{"compound": "La-Ni-Cu compound LaNi3Cu2", "space_group": "P6/mmm, #191", "method": "AM05", "density of states within about 0.4 eV of the Fermi energy [states/eV per atom]": 0.722}
{"compound": "rubidium potassium platinum oxide RbKPt2O4", "space_group": "Amm2, #38", "system": "(010) slab, 9.5 Å film", "method": "r2SCAN", "average distance from each atom to its closest neighbor [Å]": 2.154, "separation of the film's two opposite outermost atomic planes [Å]": 7.176, "minimum nearest-neighbour distance [Å]": 1.958}
{"compound": "K2Li2ThS4", "space_group": "C2/m", "system": "(010) surface, 4.1 Å film", "method": "HSE06", "calculated smallest direct gap [eV]": 3.655}
{"compound": "lead selenide PbSe3", "space_group": "Pnma, #62", "system": "neutral Pb vacancy (V_{Pb}), 32-atom cell, Pb-rich", "method": "r2SCAN", "defect formation energy [eV]": 1.88}
{"compound": "titanium tantalum nickel silicide TiTaNi2Si2", "space_group": "Amm2, #38", "method": "PBEsol", "density of states within about 0.2 eV of the Fermi energy [states/eV per atom]": 0.622, "Voigt–Reuss–Hill shear modulus [GPa]": 54.77, "VRH Young's modulus [GPa]": 148.9, "ν (Hill average)": 0.360, "isotropic aggregate V_P [km/s]": 5.477, "shear sound speed (polycrystalline) [km/s]": 2.564}
{"compound": "CN2Nb3(10-10) surface", "space_group": "P-62m, #189", "system": "13.3 Å film", "method": "PET-OMAD-S (machine-learned potential)", "specific surface energy [J/m2]": 2.72}
{"compound": "beryllium hydride BeH2", "space_group": "I-42d, #122", "method": "r2SCAN", "calculated bandgap energy [eV]": 5.14}
{"compound": "La4SbSe2S", "space_group": "Imma", "system": "(110) surface, 15.2 Å film", "method": "r2SCAN", "vacuum work function [eV]": 2.65}
{"compound": "Cu3Au-type InPt3(311) surface", "system": "7.2 Å film", "method": "SG4", "vacuum work function [eV]": 4.82}
{"compound": "tantalum niobium tungsten carbide Ta3Nb3W2C4", "space_group": "P3m1, #156", "method": "r2SCAN+SOC", "density of states within about 0.4 eV of the Fermi energy [states/eV per atom]": 0.343}
{"compound": "TaNbW2", "space_group": "P4/mmm", "method": "vdW-DF3-opt1", "calculated bandgap energy [eV]": 0.00}
{"compound": "V-Mo-Rh compound V5Mo4Rh", "space_group": "P4/mmm, #123", "system": "(101) slab, 5.9 Å film", "method": "PBEsol", "vacuum work function [eV]": 3.81}
{"compound": "Fe-Co-Ni compound Fe4CoNi3", "space_group": "I4/mmm, #139", "method": "r2SCAN", "density of states within about 0.4 eV of the Fermi energy [states/eV per atom]": 0.756, "spin polarisation near the Fermi level [%]": -64.20, "largest local magnetic moment (spin contribution) [μB]": 2.981}
{"compound": "barium indium oxide Ba2In2O5", "space_group": "P4/mmm, #123", "system": "In-site Cd (Cd_{In}), 1 in 8", "experimental value": "Ba2In2O5 (Ima2): optical gap = 2.94 eV (at an unstated temperature, by diffuse reflectance spectroscopy, on a polycrystal)", "method": "r2SCAN", "remark": "doubtful: the moment doesn't fit the electron count, so bands are partly filled on this k-mesh", "calculated widest gap in the density of states around E_F [eV]": 0.535, "calculated energy of the lowest unoccupied state relative to the highest occupied state [eV]": 0.000}
{"compound": "AlIn2PSb2(100) surface", "space_group": "I-4m2, #119", "system": "6.6 Å film", "method": "HISS+SOC", "CBM depth below vacuum [eV]": 4.49}
{"compound": "tantalum chromium carbide Ta4Cr2C3", "space_group": "P3m1, #156", "system": "neutral Cr vacancy (V_{Cr}) (site 1 of 2), 36-atom cell, from the pure elements", "method": "r2SCAN", "defect formation energy [eV]": 3.17}
{"compound": "hafnium selenide HfSe3", "space_group": "P2_1/m, #11", "system": "Hf-site Na (Na_{Hf}), 12.5% Na", "method": "r2SCAN+D3(BJ)", "length of lattice vector a [Å]": 5.417, "cell length b [Å]": 3.709, "length of lattice vector c [Å]": 9.689, "⟨d_NN⟩ (dopant site, 8-fold coordination) [Å]": 3.000, "volume change per atom [%]": 2.432}
{"compound": "HfTiSe3Te", "space_group": "P21/m", "method": "optB86b-vdW", "remark": "doubtful: the average over energy may be far from the value at the Fermi level itself, and can even change the other way", "density of states within about 0.4 eV of the Fermi energy [states/eV per atom]": 0.399}
{"compound": "barium lanthanum ruthenium oxide Ba2LaRuO6", "space_group": "P-1, #2", "method": "WC", "remark": "not the ground state", "calculated widest gap in the density of states around E_F [eV]": 1.536, "calculated energy of the lowest unoccupied state relative to the highest occupied state [eV]": 0.087}
{"compound": "barium iron silicide BaFeSi3", "space_group": "I4mm, #107", "system": "(100) slab, 6.4 Å film", "method": "HISS", "remark": "doubtful: it includes the strain energy of another functional's geometry", "specific surface energy [J/m2]": -0.22}
{"compound": "Zr-Rh-Al compound ZrRh5Al4", "space_group": "P4/mmm, #123", "system": "(110) slab, 8.4 Å film", "method": "HISS", "remark": "doubtful: it includes the strain energy of another functional's geometry", "specific surface energy [J/m2]": 2.29}
{"compound": "La-Cu-Al-Ga compound La2Cu2Al5Ga", "space_group": "Amm2, #38", "method": "PBEsol", "volume per atom [Å³ per atom]": 19.0}
{"compound": "Ti6BP2", "space_group": "P-62m", "system": "(10-10) surface, 22.6 Å film", "method": "HSE06", "vacuum work function [eV]": 3.68}
{"compound": "Ba-Pt compound Ba2Pt3", "space_group": "C2/c, #15", "method": "rev-vdW-DF2", "density of states within about 0.4 eV of the Fermi energy [states/eV per atom]": 0.398}
{"compound": "TiRhAs", "space_group": "Pnma", "system": "Mn substituting for Ti, 1 in 8", "method": "r2SCAN+rVV10", "remark": "doubtful: it includes the strain energy of another functional's geometry", "substitutional energy [eV]": 1.68}
{"compound": "niobium oxide NbO2", "space_group": "P2_1/c, #14", "method": "PBEsol+DMFT", "largest lasting magnetic moment of any d shell in the paramagnetic regime [μB]": 0.000, "max. d-shell μ_inst [μB]": 1.403}
{"compound": "Cs2Ga2OP2", "space_group": "C2/m, #12", "method": "OFR2", "reciprocal of the direction-averaged inverse hole effective mass [m_e]": 1.718}
{"compound": "Sc-Ti-Ir compound ScTi2Ir9", "space_group": "P4/mmm, #123", "method": "HSE06", "formation energy from the elements [eV atom⁻¹]": -0.80}
{"compound": "Pt-Ni-Cu-Al compound PtNiCu2Al6", "space_group": "Cm, #8", "method": "PET-OMat-S (machine-learned potential)", "B_0 [GPa]": 120}
{"compound": "CMo2N2Ta", "space_group": "P-6m2, #187", "method": "SevenNet-0 (machine-learned potential)", "softest optical mode frequency at q = 0 (negative if unstable) [1/cm]": 70.01}
{"compound": "hafnium zirconium tin sulfide Hf2Zr2SnS10", "space_group": "C2/m, #12", "system": "ultrathin sheet, 2 layers", "method": "HISS", "calculated smallest direct gap [eV]": 2.624}
{"compound": "AsS2SiY4", "space_group": "P2/m, #10", "system": "Si-site Ge (Ge_{Si}), 1 in 4", "method": "PBEsol", "remark": "doubtful", "density of states within about 0.4 eV of the Fermi energy [states/eV per atom]": 0.242}